Calculated properties

Within MEAM (force field), CoCu (space group P4/mmm) is found to have a bulk modulus of 174 GPa.

Within DFT-PBEsol, K2PdF4 (space group I4/mmm) is found to have a lattice constant a of 4.300 Å, a lattice constant c of 12.78 Å, a density of 3.663 g/cm³, a mean distance to the nearest neighbour of 2.228 Å and a shortest distance between two atoms of 2.064 Å.

When Sn (β (white), I41/amd) is measured, the work function is 4.42 eV (photoelectric). The (110) surface of beta-Sn (space group I41/amd) (10.3 Å film) was studied in RPBE, where its work function equals 4.10 eV.

Within DFT-PBEsol, chalcopyrite GeMgP₂ (remark: doubtful) is found to have a static permittivity of 12.1.

Within DFT-PBE, Cd substituting for Ga (site 3 of 3) in In4Ga3AlN8 (space group Pm) (1 in 6) is found to have a lattice constant a of 8.119 Å, a lattice constant b of 3.387 Å, a lattice constant c of 8.124 Å, a mean distance from the doped site to its 4 nearest neighbours of 2.243 Å and a change in volume per atom of 2.219 %.

Within HSE06@PBE, a neutral tellurium-on-selenium antisite defect (TeSe) (site 1 of 2) in a sheet of MoSeTe (36 atoms per supercell) (remark: doubtful) is found to have a theoretical widest gap near the Fermi level of 0.466 eV and a theoretical gap between filled and empty levels of 0.466 eV.

Within PET-OMat-S (machine-learned potential), a neutral Zn vacancy in ZnAl2SiO6 (space group P-3m1) (40-atom cell, from the pure elements) (remark: doubtful: it includes the strain energy of another functional's geometry) is found to have a defect formation energy of 5.17 eV.

Within DFT-r2SCAN, ordered InSb₀.₅P₀.₅ (space group No. 115) is found to have a volume of 30.2 Å³/atom.

Within DFT-PBE, GeSi₅Ta₃ (001) (space group No. 5) (19.9-Å-thick slab) is found to have a density of states within about 0.2 eV of the Fermi level of 0.540 states/eV per atom.

Within DFT-r2SCAN, Al₂AsIn₂Sb₃ (space group No. 25) is found to have an energy of formation of -0.28 eV/atom.

Within DFT-PBEsol, a neutral zinc vacancy defect (VZn) (site 1 of 3) in ordered Mg₀.₅Zn₀.₅Se (space group No. 156) (36 atoms per supercell) is found to have a mean outward shift of the defect site's first shell of neighbours of -0.087 Å and a largest shift of a host atom of 0.289 Å.

Within PET-OMat-S (machine-learned potential), Al₂CoNi (space group No. 26) is found to have a volume of 12.2 Å³/atom.

Al₂As₅Ga₂In (010) (space group No. 8) (6.2-Å-thick slab) was studied in HSE06@PBE, where its ionization energy equals 5.53 eV.

Within DFT-PBE, HfTiGe2Si2 (space group C2) is found to have a volume of 16.2 Å³/atom.

As measured, GeNi (Pnma) has a volume of 13.40 Å³/atom (diffraction). orthorhombic GeNi (space group No. 62) was studied in vdW-DF-cx, where its volume equals 13.5 Å³/atom.

Within DFT (LDA), CdInO₄Sc (space group No. 160) is found to have an energy of formation of -2.34 eV/atom.